{"formula": "TiCoSi", "sg": "P4/nmm, #129", "xc": "r2SCAN", "unit cell dimension a [angstrom]": 3.602, "length of lattice vector c [angstrom]": 6.070}
{"formula": "PdAgO2", "sg": "C2/m, #12", "xc": "r2SCAN", "unit cell dimension a [angstrom]": 13.08, "cell length b [angstrom]": 3.031, "length of lattice vector c [angstrom]": 6.172, "D_calc [g/cm3]": 7.503, "avg. NN distance r_NN [angstrom]": 2.029, "interaxial angle β in the conventional cell [degrees]": 117.0}
{"formula": "WNi3", "sg": "Pm-3n, #223", "case": "Pt atom occupying a Ni lattice site, 8.33% Pt substitution", "xc": "r2SCAN", "unit cell dimension a [angstrom]": 4.597, "average of the 14 shortest interatomic distances from the doping site [angstrom]": 2.712, "per-atom volume change ΔV/V_0 [%]": 3.149}
{"formula": "Ti2FePtSb2", "sg": "Fdd2", "xc": "r2SCAN", "unit cell dimension a [angstrom]": 8.562, "cell length b [angstrom]": 8.568, "length of lattice vector c [angstrom]": 11.96}
{"formula": "SrPt4P6", "sg": "C2/c, #15", "experiment": "a = 8.252 Å (X-ray diffraction, on the paper's own axes)", "xc": "r2SCAN", "unit cell dimension a [angstrom]": 8.298, "cell length b [angstrom]": 8.017, "length of lattice vector c [angstrom]": 11.50}
{"formula": "La2Cd2PSbO2", "sg": "P4mm, #99", "case": "F atom occupying an O lattice site, 1 out of 8", "xc": "r2SCAN", "unit cell dimension a [angstrom]": 4.284, "length of lattice vector c [angstrom]": 9.358, "average of the 4 shortest interatomic distances from the doping site [angstrom]": 2.548, "per-atom volume change ΔV/V_0 [%]": -0.230}
{"formula": "GeS2", "sg": "P42/nmc", "case": "Fe substituting for Ge, 1 in 8", "xc": "r²SCAN+D3(BJ)", "unit cell dimension a [angstrom]": 3.470, "length of lattice vector c [angstrom]": 11.00, "average of the 4 shortest interatomic distances from the doping site [angstrom]": 2.226, "per-atom volume change ΔV/V_0 [%]": -0.463}
{"formula": "Cu10Sn3", "sg": "P63/m", "case": "Ga substituting for Sn, 1 in 6", "xc": "r2SCAN", "unit cell dimension a [angstrom]": 7.204, "length of lattice vector c [angstrom]": 7.830, "average of the 13 shortest interatomic distances from the doping site [angstrom]": 2.696, "per-atom volume change ΔV/V_0 [%]": -1.801}
{"formula": "VSn", "sg": "P6/mmm, #191", "xc": "r2SCAN", "unit cell dimension a [angstrom]": 5.436, "length of lattice vector c [angstrom]": 4.621, "D_calc [g/cm3]": 7.146, "avg. NN distance r_NN [angstrom]": 2.743, "closest atom–atom distance [angstrom]": 2.718}
{"formula": "MgYAg6", "sg": "C2/m, #12", "xc": "r2SCAN", "unit cell dimension a [angstrom]": 9.374, "cell length b [angstrom]": 4.243, "length of lattice vector c [angstrom]": 8.456, "interaxial angle β in the conventional cell [degrees]": 116.6}
{"formula": "MnZn2N3", "sg": "Cmc21", "xc": "r2SCAN", "remark": "not the ground state", "unit cell dimension a [angstrom]": 9.453, "cell length b [angstrom]": 5.491, "length of lattice vector c [angstrom]": 5.175, "D_calc [g/cm3]": 5.631, "avg. NN distance r_NN [angstrom]": 1.844, "closest atom–atom distance [angstrom]": 1.742}
{"formula": "NbSn2S6", "sg": "C2/m, #12", "xc": "r²SCAN+D3(BJ)", "unit cell dimension a [angstrom]": 13.28, "cell length b [angstrom]": 3.554, "length of lattice vector c [angstrom]": 8.713}
{"formula": "zinc blende ZnS", "case": "Re atom occupying a Zn lattice site, 6.25% Re substitution", "xc": "r2SCAN", "unit cell dimension a [angstrom]": 5.388, "average of the 4 shortest interatomic distances from the doping site [angstrom]": 2.312, "per-atom volume change ΔV/V_0 [%]": 0.076}
{"formula": "PdZnIn4", "sg": "P4/mmm, #123", "xc": "r2SCAN", "unit cell dimension a [angstrom]": 4.556, "length of lattice vector c [angstrom]": 6.466}
{"formula": "Cu2ZnSiSe4", "sg": "Fmm2, #42", "experiment": "Cu2ZnSiSe4 (orthorhombic, Pmn21): density 5.22 g/cm³", "xc": "PBEsol", "unit cell dimension a [angstrom]": 7.784, "cell length b [angstrom]": 7.789, "length of lattice vector c [angstrom]": 10.98, "D_calc [g/cm3]": 5.350, "avg. NN distance r_NN [angstrom]": 2.351, "average distance between Si and its 4 nearest neighbours [angstrom]": 2.318}
{"formula": "MgAg6Al", "sg": "P-6m2, #187", "xc": "r2SCAN", "unit cell dimension a [angstrom]": 5.769, "length of lattice vector c [angstrom]": 4.717}
{"formula": "tolovkite (IrSbS)", "case": "P atom occupying a S lattice site, 1 out of 8", "xc": "r2SCAN", "unit cell dimension a [angstrom]": 6.070, "average of the 4 shortest interatomic distances from the doping site [angstrom]": 2.444, "per-atom volume change ΔV/V_0 [%]": -0.157}
{"formula": "HfSnS2Se2", "sg": "C2", "case": "As substituting for S (3-fold site), 1 in 8", "xc": "r2SCAN", "unit cell dimension a [angstrom]": 13.02, "cell length b [angstrom]": 7.616, "length of lattice vector c [angstrom]": 7.405, "average of the 3 shortest interatomic distances from the doping site [angstrom]": 2.687, "per-atom volume change ΔV/V_0 [%]": 2.799}
{"formula": "Y3TaO7", "sg": "P-1, #2", "case": "F atom occupying an O lattice site (site 4 of 7), 1 out of 28", "xc": "HSE06", "unit cell dimension a [angstrom]": 6.370, "cell length b [angstrom]": 6.446, "length of lattice vector c [angstrom]": 7.445, "mean shortest interatomic distance from the doping site [angstrom]": 2.164, "per-atom volume change ΔV/V_0 [%]": -0.411}
{"formula": "TaNb11", "sg": "Immm, #71", "xc": "r2SCAN", "unit cell dimension a [angstrom]": 4.665, "cell length b [angstrom]": 9.331, "length of lattice vector c [angstrom]": 9.940, "D_calc [g/cm3]": 9.232, "avg. NN distance r_NN [angstrom]": 2.848, "closest atom–atom distance [angstrom]": 2.841}
{"formula": "YPt2Ni3", "sg": "P6/mmm, #191", "case": "Dy atom occupying an Y lattice site, 1 out of 6", "xc": "PBEsol", "unit cell dimension a [angstrom]": 5.015, "length of lattice vector c [angstrom]": 4.129, "average of the 18 shortest interatomic distances from the doping site [angstrom]": 3.130, "per-atom volume change ΔV/V_0 [%]": -0.001}
{"formula": "Y2Co3AlGe4", "sg": "P-4m2, #115", "case": "Ga atom occupying an Al lattice site, 1 out of 4", "xc": "r2SCAN", "remark": "doubtful: the cells may be in different spin or electronic states, so their differences needn't come from the stated change", "unit cell dimension a [angstrom]": 4.037, "length of lattice vector c [angstrom]": 10.06, "per-atom volume change ΔV/V_0 [%]": 0.709}
{"formula": "V2AlC MAX phase", "sg": "P63/mmc", "experiment": "a = 2.91, c = 13.14 Å (powder, XRD)", "xc": "r2SCAN", "unit cell dimension a [angstrom]": 2.884, "length of lattice vector c [angstrom]": 13.12}
{"formula": "AgBGeO4", "sg": "I-4, #82", "xc": "r2SCAN", "unit cell dimension a [angstrom]": 4.878, "length of lattice vector c [angstrom]": 7.042}